Calculated properties

| Compound | Symmetry | System | Theory | Remark | Result | lab value |
|---|---|---|---|---|---|---|
| rhombohedral perovskite KNbO3 | - | O-site Se, on 1 of 21 sublattice sites | r2SCAN+D3(BJ)-ATM | - | substitution energy E_sub 5.01 eV | - |
| RhSn2 | I4/mcm | Re substituting for Sn, 1 in 16 | rSCAN | - | density of states N(E) averaged over approximately EF ± 0.4 eV 0.490 states/eV per atom | - |
| MnPdO4 | - | sheet | r2SCAN+rVV10 | - | maximum atom-resolved spin moment 2.716 μ_B | - |
| Pb2SnSe3 | P2/m | I substituting for Se (site 3 of 4), 1 in 12 | LDA | doubtful: it includes the strain energy of another functional's geometry | substitution energy E_sub 0.21 eV | - |
| BaMgGe | P4/nmm, no. 129 | - | PBEsol | - | computed electronic band gap 0.00 eV | - |
| SrAg2Zn | R-3m, no. 166 | neutral Zn vacancy, 32-atom host supercell | PBEsol | - | density of states N(E) averaged over approximately EF ± 0.4 eV 0.429 states/eV per atom | - |
| Zr5TaZn4 | P4/mmm, no. 123 | - | HSE06 | - | density of states N(E) averaged over approximately EF ± 0.2 eV 0.489 states/eV per atom | - |
| Nb3CN2 | P-6m2, no. 187 | neutral Nb vacancy (site 3 of 3), 48-atom host supercell | TM | - | density of states N(E) averaged over approximately EF ± 0.4 eV 0.368 states/eV per atom | - |
| hexagonal Fe3Ge | - | - | HSE03 | - | density of states N(E) averaged over approximately EF ± 0.4 eV 0.368 states/eV per atom; spin polarization P close to the Fermi level -38.67 %; maximum atom-resolved spin moment 3.103 μ_B | ordered moment = 2 μB (hexagonal kagome, Mn3Sn type, for Fe) |
| TiCo | Pm-3m, no. 221 | Co-site Ir, on 1 of 16 sublattice sites | PBEsol+DMFT | - | largest local d moment surviving at long times in the paramagnet 0.512 μ_B; max. d-shell μ_inst 1.625 μ_B | - |
| LaNiCu11 | P-1, no. 2 | neutral Cu vacancy (next to 9 Cu, 2 La and 1 Ni), relative to the pure elements, supercell of 26 atoms | r2SCAN | - | energy of formation 1.10 eV | - |
| ceria (CeO2) | - | O-site H, on 1 of 32 sublattice sites | PBEsol | - | unit-cell parameter a 5.404 Å; ⟨dNN⟩ (dopant site, 4-fold coordination) 2.419 Å; relative variation of the volume per atom 0.349 % | - |
| AgCuHgGeS4 | I-4, no. 82 | Cu-site Ni, on 1 of 4 sublattice sites | r2SCAN | - | cell spin magnetic moment 1.074 μ_B; maximum atom-resolved spin moment 0.873 μ_B | - |
| SnPo | F-43m, no. 216 | (110) face, 7.6 Å slab | r2SCAN | - | computed direct band gap 0.835 eV | - |
| ordered In0.125Al0.875P0.25As0.75 | R3m, no. 160 | P-site Si (next to 3 Al and 1 In), on 1 of 6 sublattice sites | HSE06 | - | computed widest band gap in the vicinity of the Fermi level 1.875 eV; computed HOMO-LUMO energy gap ΔEHL 0.000 eV | - |
| YZn3 | - | (001) film, about 10 Å thick, with Hg for the outermost Zn | PBEsol | - | mean nearest-neighbour distance 2.637 Å; thickness excluding van der Waals radii 8.780 Å; nearest-neighbour separation between a substitutional atom and the host film 2.745 Å | - |
| chalcopyrite ZnSnAs2 | - | Sn-site Co, on 1 of 10 sublattice sites | HSE06 | doubtful: the k-mesh, or the interpolation on it, may be too coarse | cell spin magnetic moment 1 μ_B; maximum atom-resolved spin moment 0.069 μ_B | - |
| Nb5Fe | Cmmm | - | MS-B86bl | - | computed electronic band gap 0.00 eV | - |
| NbRh | P2/m, no. 10 | Nb-site Hf (site 1 of 2), on 1 of 12 sublattice sites | r2SCAN | doubtful: the cells may differ in a second way, such as a distortion that only some of them made, so their differences needn't come from the stated change | unit-cell parameter a 4.799 Å; cell length b 2.888 Å; c 7.174 Å | - |
| V2Se | P4/nmm, no. 129 | Se-site I, on 1 of 8 sublattice sites | PET-MAD-S 1.6 (machine-learned potential) | doubtful: it includes the strain energy of another functional's geometry | substitution energy E_sub 1.57 eV | - |
| AgAlTe2 | I-42d | V substituting for Al, 1 in 8 | HSE06 | - | substitution energy E_sub 0.28 eV | - |
| Hf5AlSn2 | C2/c, no. 15 | Hf-site Sc (15-fold site), on 1 of 20 sublattice sites | rev-vdW-DF2 | - | density of states N(E) averaged over approximately EF ± 0.4 eV 0.834 states/eV per atom | - |
| Zr6AlO | R-3, no. 148 | - | r2SCAN | - | mean atomic volume 19.8 A^3/atom | - |
| Ca4Cu3NiSi8 | C2/m, no. 12 | - | HSE06 | - | density of states N(E) averaged over approximately EF ± 0.4 eV 0.226 states/eV per atom; CaNiSi2–CaCuSi2 mixing energy (P63/mmc endmembers as reference) -5.956 meV/atom | - |
| Sr2MgGa7 | P-4m2, no. 115 | neutral Ga vacancy (site 4 of 5), 30-atom host supercell | WC | - | density of states N(E) averaged over approximately EF ± 0.4 eV 0.335 states/eV per atom | - |
| Bi2Ge3O9 | P63/m | - | LDA | doubtful: it includes the strain energy of another functional's geometry | formation energy per atom -1.77 eV/atom | - |
| AgCrTiS4 | P2, no. 3 | - | GAM | - | maximum atom-resolved spin moment 3.100 μ_B | - |
| EuPtSi | P213 | neutral Pt-on-Eu antisite, 24-atom cell, from the pure elements | PBEsol | - | energy of formation 2.67 eV | - |
| V3Rh5 | Amm2, no. 38 | - | r2SCAN | - | unit-cell parameter a 4.290 Å; cell length b 5.396 Å; c 9.274 Å | a = 4.32, b = 5.42, c = 9.276 Å (on the paper's own axes) |
| SrCu3 | R-3m | (11-20) surface, 8.3 Å film | TASK | - | work function φ 3.02 eV | - |
| ordered In0.2Ga0.8As | Cm, no. 8 | (010) face, 4.1 Å slab | PBEsol | - | computed direct band gap 1.652 eV | In0.2Ga0.8As (alloy, F-43m): band gap = 1.13 eV (film, 300 K, direct, epitaxial single crystal on (100) GaAs, n = 1e17 to 1e18 cm-3, electroreflectance) |
| HfTaS2Se2 | P3m1 | Cl substituting for S (next to 3 Hf), 1 in 8 | r2SCAN | doubtful: it includes the strain energy of another functional's geometry | substitution energy E_sub 0.10 eV | - |